DFT results

Nb2WRe (space group Fm-3m) by G₀W₀@r2SCAN → lifetime of electrons at 2 eV by G0W0 18.2 fs, inelastic mean free path of electrons at 2 eV by G0W0 10.3 nm, inelastic mean free path of electrons at 5 eV by G0W0 1.5 nm, lifetime of holes at 2 eV by G0W0 9.6 fs, inelastic mean free path of holes at 2 eV by G0W0 4.1 nm
Sr2MgBi2 (space group Cmc21, no. 36), temperature: 600, bands: hse06, carriers: holes, doping: 19 by perturbation theory (r2SCAN) → electronic permittivity, as AMSET was given it 9.9
dehydroxylated pyrophyllite (Al2Si4O11) (space group P-1) by HSE06 → theoretical band gap 6.13 eV
FeNi2 (space group Cmmm, no. 65) by r²SCAN → net moment 1.47 μB/atom; vs measured: FeNi2 (alloy, Fm-3m): saturation moment per atom = 1.444 μB (2 K, SQUID)
Ag3Au3Sn10P12 (space group R3m) by r2SCAN+rVV10 → shear modulus 31 GPa, Young's modulus 81 GPa
CsRbLuGaO4 (space group Pca21) by r2SCANh → volume 19.2 Å³/atom
K2Cd17 (space group R-3m) by GGA-PBEsol → density 7.48 g/cm³, states at Fermi level 0.35 per eV per atom
Se11S (space group P2, no. 3), temperature: 300 by r2SCAN+rVV10 → lattice thermal conductivity in its best direction at 300 K by the Boltzmann equation in r2SCAN 3.16 W/(m K), mean lattice thermal conductivity with one isotope of each element at 300 K by the Boltzmann equation in r2SCAN 1.52 W/(m K), share of the heat-carrying phonons' scattering that is by four-phonon collisions at 300 K by the Boltzmann equation in r2SCAN 12.0 %, free path beyond which half of the heat is carried at 300 K by the Boltzmann equation in r2SCAN 9.6 nm, lattice thermal conductivity along a at 300 K by the Boltzmann equation in r2SCAN 0.70 W/(m K), lattice thermal conductivity along b at 300 K by the Boltzmann equation in r2SCAN 0.64 W/(m K)
CsNbO3 (space group R-3, no. 148) by HSE06 → theoretical band gap 5.29 eV
Cs2NaPt3IrTe6 (space group R-3m, no. 166), (0001) facet by r2SCAN+rVV10 (remark: may be polar) → surface energy 0.38 J/m2
LiRaN (space group P213) by r2SCAN+rVV10 → energy of formation -0.43 eV/atom
Ba4RuH10 (space group Cmmm) by r²SCAN → density 4.41 g/cm³, energy above competing phases 57 meV/atom, cohesive energy 3.12 eV/atom
Pr4Zn3Si5 (space group P-6m2, no. 187) by r²SCAN → volume 21.3 Å³/atom
CuAsSe (space group Pnma, no. 62), (010) facet by r²SCAN → surface energy 0.44 J/m2
Hf2CH2 (space group P-3m1, no. 164) by phonons alone in r2SCAN, at 300 K → mean free path of electrons at 300 K in r2SCAN 27.8 nm
CsNaV2O6 (space group C2/c) by r²SCAN → volume 16.7 Å³/atom
BiCuO2 (space group Pbca, no. 61), (100) facet by r2SCAN+U → surface energy 0.09 J/m2
ordered Ta0.5Nb0.5C (space group P63/mmc, no. 194) by r²SCAN → volume 11.2 Å³/atom
Ge3P7Se3 (space group P21) by HSE06 → theoretical band gap 0.58 eV
PtGeO4 (space group Fdd2, no. 43) by HSE06 → theoretical least direct gap 2.86 eV
MnGaN2 (space group Pna21, no. 33) by r²SCAN → shear modulus 56 GPa, Young's modulus 150 GPa
CuAlSi2As4 (space group Pc, no. 7) by HSE06 → lattice thermal conductivity in its best direction at 300 K by the Boltzmann equation in HSE06 22.38 W/(m K)
BaAu2O4 (space group I41/a, no. 88) by r²SCAN → density 9.18 g/cm³, energy above competing phases -226 meV/atom, cohesive energy 4.07 eV/atom
SmHfZr4GeNbO16 (space group P2) by an optimally tuned hybrid (remark: 4f levels left out) → theoretical band gap 5.20 eV
LaC6 (space group P6/mmm, no. 191) by r²SCAN → net moment 0.00 μB/atom
Y5Ir3 (space group P4/ncc, no. 130) by r²SCAN → spin polarisation of the current, negative for the minority spin 0.00 %, lowest plasma frequency of any direction 1.49 eV, highest plasma frequency of any direction 1.58 eV, resistivity times mean free path 39.7 10⁻¹⁶ Ω m², resistivity times mean free path, along the best axis 37.6 10⁻¹⁶ Ω m², resistivity times mean free path, along the worst axis 44.6 10⁻¹⁶ Ω m²
LiThSb2 (space group Pbcm, no. 57), (110) facet by r2SCAN+rVV10 → work function 4.24 eV
Dy3MgThS7 (space group Cm, no. 8) by GGA-PBEsol → spin polarisation of the current, negative for the minority spin 0.00 %, ratio of the highest to the middle plasma frequency 1.8
WAs2Te2 (space group P3m1, no. 156) by r2SCAN+rVV10 → theoretical least direct gap 1.10 eV
Zn2PtO3 (space group P-4m2, no. 115) by HSE06 → theoretical least direct gap 1.76 eV
(BF3)(SOClF)(CF4)2 (space group P1) by HSE06 → theoretical band gap 6.04 eV
MgRhIn (space group P-62m, no. 189) by r²SCAN → density 7.55 g/cm³, energy above competing phases 89 meV/atom, cohesive energy 3.61 eV/atom, states at Fermi level 0.39 per eV per atom